Calculated properties

Crystal, Space group, System, Functional, Remark, Result, expt.
ScSbO4, "Cmmm, No. 65", temperature: 300, r²SCAN, -, "largest eigenvalue of κ_lat (r2SCAN, phonon BTE, T = 300 K) 52.30 W/(m·K); Tr(κL)/3 of the isotopically pure material at 300 K (BTE, r2SCAN functional) 34.52 W/(m·K); τ_4ph⁻¹/τ_tot⁻¹ for heat-carrying modes (r2SCAN-BTE, T = 300 K) 4.0 %; thermal-conductivity-weighted median phonon mean free path at 300 K from r2SCAN BTE calculations 65.9 nm; κ_lat along the a axis at 300 K from the phonon Boltzmann equation in r2SCAN 20.08 W/(m·K); κ_lat,b (300 K, BTE, r2SCAN) 30.60 W/(m·K)", -
Ba3SbN, "P63/mmc, No. 194", (10-11) surface, r²SCAN, may be polar, E_surf 0.54 J m-2, -
Th3Ge2, "P4/mbm, No. 127", -, r²SCAN, -, volume per atom 26.6 Å3/atom, volume = 26.51 Å³/atom (diffraction)
β-lead fluoride, -, -, r²SCAN, -, volume per atom 17.3 Å3/atom, volume = 17.46 Å³/atom (diffraction)
Ta3Al2, "Cmmm, No. 65", -, r²SCAN, -, G 95 GPa; E-modulus 241 GPa, -
PdBeSi, "P4/nmm, No. 129", -, LDA, -, net spin moment 0.00 μB per atom, -
LiC6, Cmmm, -, r²SCAN, -, formation energy 0.02 eV atom⁻¹, -
rock-salt indium nitride, -, -, "derived from AMSET without the carriers' screening of phonons (r2SCAN's bands fitted to HSE06's, with spin-orbit coupling), and from the phonons' Boltzmann equation (r2SCAN)", -, "figure of merit zT at 600 K and optimal hole doping, with κl scaled from its 300 K value 0.62", -
TlLa2VMo2O12, "P4/nbm, No. 125", -, r²SCAN, -, net spin moment 0.00 μB per atom, -
HfTaMn3Co5Sb5, "R3m, No. 160", -, r²SCAN, -, volume per atom 17.2 Å3/atom, -
Bi2Ge2Te5, "P-3m1, No. 164", -, r²SCAN, -, density ρ 6.62 g cm⁻³; decomposition energy (negative if stable) 56 meV per atom; atomisation energy per atom 2.77 eV atom⁻¹, "density = 7.244 g/cm³ (trigonal, from X-ray cell)"
CaRh2O4, "P21/m, No. 11", temperature: 300, "Boltzmann equation in PET-MAD, on a structure that the potential relaxed and DFT didn't", -, "fractional contribution of the wave-like channel to κph at T = 300 K from the BTE using a machine-learning potential (MLP) 2.00 %; four-phonon scattering fraction for heat-carrying phonons at 300 K (BTE, MLIP) 4.0 %; phonon MFP at 50% of cumulative κL at 300 K from the Boltzmann transport equation with an MLIP 54.0 nm; κL along a at 300 K (MLIP, BTE) 32.78 W/(m·K); MLIP-based phonon thermal conductivity in the b direction at 300 K from Boltzmann transport theory 29.94 W/(m·K); lattice thermal conductivity along the c axis at 300 K (BTE, MLIP) 11.59 W/(m·K)", -